DFT results

Crystal  Space group  System  Functional  Remark  Result  experimental value
intermetallic RhAl2  #123  -  PET-MAD-S 1.6 (machine-learned potential)  -  volume 16.6 Å³/atom  -
β-copper(II) selenide  -  (001) biaxial strain, ε = -0.8%  GGA-PBEsol  -  volume 18.7 Å³/atom  unstrained CuSe (P63/mmc): volume 19.31 Å³/atom (diffraction)
ordered HgS0.2Se0.8  #160  -  GGA-PBE  -  volume 30.3 Å³/atom  -
scandium indium aluminum oxide (ScIn2AlO6)  #146  -  GGA-PBE  doubtful  hole mass (harmonic mean over directions) 2.289 m_e  -
ZrMoN2  P4/mmm  -  MACE-MPA-0 (machine-learned potential)  -  formation energy -0.97 eV/atom  -
ordered W0.5Mo0.5Co3  #187  (0001) biaxial strain, ε = -0.5%  RPBE  -  calculated band gap 0.00 eV  -
Al2GaAs2Sb  #156  -  PET-OMat-S (machine-learned potential)  without LO-TO splitting  highest zone-center phonon frequency 352 cm-1  -
defect chalcopyrite zinc indium selenide  -  -  PET-OMAD-S (machine-learned potential)  without LO-TO splitting  highest zone-center phonon frequency 213 cm-1  -